DFT results

Calculations on a Sn(Ti) center (site 2 of 2) in Zr3Ti4N7 (Immm, no. 71) (Sn doping level: 25%) with LAK yield a density of states N(E) averaged over approximately E_F ± 0.4 eV of 0.386 states/eV per atom.

Experiment gives the (110) surface of InP (F-43m) an ionisation energy of 5.69 eV ((110) face, photoelectric threshold). With DFT-LDA, we obtain for the (110) face of InP (6.3 Å thin film) an ionization potential (IP) of 5.41 eV.

Calculations on the (100) surface of CsRbO2 (Imm2) (4.2 Å film) with DFT (PBEsol) yield an average distance from each atom to its closest neighbor of 2.081 Å, a height difference between the highest and lowest nuclei in the film of 2.657 Å and a smallest interatomic separation of 1.502 Å.

With rev-vdW-DF2, we obtain for a Si(Sb) center (site 2 of 2) in Sb4Se3Te3 (P-1, no. 2) (on 1 of 12 sublattice sites) a substitutional energy of 0.71 eV.

Calculations on a neutral Li(i) center in B3 ZnO (zinc-rich, 32 atoms/cell) with PET-OMat-S (machine-learned potential) yield a formation energy E_f of -0.39 eV.

Calculations on the (111) face of CaCd3 (Pm-3m, no. 221) (10.5 Å thin film) with r2SCAN meta-GGA yield a density of states N(E) averaged over approximately E_F ± 0.2 eV of 0.554 states/eV per atom.

With DFT (PBEsol), we obtain for the (100) face of VCoSi (Pnma, no. 62) (8.9 Å thin film) (remark: doubtful: it includes the strain energy of another functional's geometry) a surface energy of 3.53 J/m^2.

Calculations on Ni3In2Sb2 (C2/m, no. 12) with DFT (PBE) yield a V/N of 18.5 Å³ per atom.